Simulation summary

With DFT (PBE), we obtain for the (11-20) surface of wurtzite CdSe [P63mc] (4.3 Å film) an ionization potential of 5.90 eV. In the lab, CdSe (P63mc) shows an ionisation energy of 6.62 eV (photoemission). With DFT (r2SCAN), we obtain for orthorhombic Ni₂CoSi₆(100) surface [#71] (slab thickness = 3.8 Å) (remark: doubtful) a density of states within about 0.2 eV of the Fermi level of 0.295 states/eV per atom. Calculations on O3-type CrNaS₂ with DFT (PBEsol) yield a theoretical band gap of 0.86 eV. Calculations on hcp Ti with DFT (PBE) yield a lattice constant a of 2.934 Å, a lattice constant c of 4.640 Å, a density of 4.596 g/cm³, a mean distance to the nearest neighbour of 2.873 Å and a mean distance from Ti to its 12 nearest neighbours of 2.903 Å. As measured, it has a = 2.95, c = 4.68 Å (hcp (α), 293 K, X-ray diffraction) and a density of 4.5 g/cm³ (wire). With DFT (PBE), we obtain for IrNiSi2 [Pmn21] (remark: without LO-TO splitting) a top optical phonon of 461 cm⁻¹. With HSE06@PBE, we obtain for monoclinic Al₆As₂PSb₃ [#8] a theoretical band gap of 1.00 eV. With DFT (LDA), we obtain for rock-salt VC(001) surface (slab thickness = 16.5 Å) (remark: doubtful: it includes the strain energy of another functional's geometry) a surface energy of 1.75 J/m². When VC (Fm-3m) is measured, the mean surface energy is 1.35 J/m². Calculations on a nanosheet of monoclinic Ga₄Se₃S [#8] (number of layers: 4) with rVV10 yield a cleavage energy of 0.31 J/m². Calculations on tetragonal NbTiHfN₃ [#107] with MACE-MPA-0 (machine-learned potential) yield a bulk modulus of 269 GPa. With DFT (PBEsol), we obtain for orthorhombic HfO₂(001) surface [#61] (slab thickness = 15.3 Å) a theoretical smallest direct gap of 3.601 eV. Measurements on bulk HfO2 (monoclinic, P21/c) find a smallest direct gap of 5.61 eV (powder, 300 K, diffuse reflectance). With HSE06@PBE, we obtain for monoclinic AlGa₅N₆ [#8] a theoretical widest gap near the Fermi level of 3.546 eV and a theoretical gap between filled and empty levels of 3.546 eV. With DFT (LDA), we obtain for a nanosheet of rhombohedral BiYI₆ [#146] (number of layers: 2) an electron affinity of 3.80 eV.